Computed values

Ga2 In1 Mg9 [P4/mmm] by GGA-PBEsol => density of states within about 0.4 eV of the Fermi level 0.402 states/eV per atom
NbTa2Mo3 [Amm2] by HSE06 hybrid DFT => calculated band gap 0.00 eV
CsNa4CuO2Se [P4/mmm] by r2SCAN meta-GGA => calculated band gap 1.63 eV
Cd1 Hg2 Mg1 Se4 [I-42m], -1.6% axial strain in the [100] direction by HSE06 hybrid DFT => calculated smallest direct gap 1.047 eV, energy relative to the unstrained cell 0.597 meV/atom, uniaxial stress, positive in tension -0.408 GPa
alpha-SnS [Pnma] by HSE06 hybrid DFT => longest distance from Sn to its first shell of neighbours 2.645 Å
Br3 Cl3 S1 Tl2 [Fmm2] by HSE06 hybrid DFT (remark: doubtful: the cell and its end members may not have kept one structure) => energy of mixing from Tl2SCl6 and Tl2SBr6 in the Fm-3m structure 2.273 meV/atom
Nb1 Pd2 Ti3 [P4/mmm] by HSE06 hybrid DFT (remark: without LO-TO splitting) => highest zone-center phonon frequency 287 cm⁻¹
CsGaAsH [P3m1] by r2SCAN meta-GGA (remark: doubtful: two programs disagree under PBEsol) => hole mass (harmonic mean over directions) 0.228 m_e
Al2 Fe3 Si1 [P-3m1] by GGA-PBEsol => bulk modulus 216 GPa
Ba1 Ni1 [P6_3/mmc], at the lattice parameters of BaPt by MACE-MPA-0 (machine-learned potential) => lowest optical phonon at the zone centre (negative if imaginary) -50.31 cm⁻¹
O4 Si1 Zr1 [I4_1/a], at the lattice parameters of ZrGeO4 by HSE06 hybrid DFT => calculated band gap 5.66 eV [experimental value: unstrained O4 Si1 Zr1 (phase not stated): band gap 6.5 eV (approximate)]
Ca2Cu2AsSb [P-6m2], -2.4% biaxial strain in the (10-10) plane by r2SCAN meta-GGA => calculated band gap 0.00 eV
Cd1 Mg2 Se6 Zn3 [P3m1], at the lattice parameters of Mg2CdZn3S6 by r2SCAN meta-GGA (remark: without LO-TO splitting) => highest zone-center phonon frequency 397 cm⁻¹
Al1 Na1 Se1 Sn1 Te3 [P1] by GGA-PBEsol => formation energy -0.46 eV per atom
Pd1 Ti1 [P4/nmm] by MS-B86bl (remark: doubtful) => mean Fermi velocity 2.287 10⁵ m/s
C6 Ge5 W1 [C222], pressurized to 12 GPa by HSEsol => density of states within about 0.4 eV of the Fermi level 0.265 states/eV per atom
Hf2 Se6 Ti1 [P-3m1], at the lattice parameters of Hf2TiS6 by MS2 => density of states within about 0.2 eV of the Fermi level 0.148 states/eV per atom
B1 Rh6 Ti2 [Fm-3m] by HSE06 hybrid DFT => volume 13.2 Å³ per atom
B4 Mg1 Y1 [P6/mmm], periodic 2/2 multilayer by HISS => volume 10.7 Å³ per atom
Co1 In2 [I4/mcm] by r2SCAN meta-GGA (remark: doubtful) => volume 19.2 Å³ per atom [experimental value: Co1 In2 (Fddd): volume 18.46 Å³/atom (diffraction)]
In1 N2 Sc1 [P4/nmm] by SOGGA11 (remark: doubtful) => mean electronic relative permittivity 8.542, long-wavelength refractive index (mean over directions) 2.923
Se4 Ta3 V3 [Amm2] by vdW-DF-C09 (remark: doubtful: it includes the strain energy of another functional's geometry) => formation energy -0.48 eV per atom
La2 Ni1 Te1 [R-3m] by GGA-PBEsol => elastic constant C13 44.52 GPa, elastic constant C33 108.1 GPa, elastic constant C44 13.27 GPa, Poisson's ratio (Hill average) 0.363, longitudinal speed of sound in a polycrystal 3.492 km/s, transverse speed of sound in a polycrystal 1.619 km/s
Be2 Cd1 S2 Se1 [Cmc2_1] by B3PW91 => calculated smallest direct gap 4.029 eV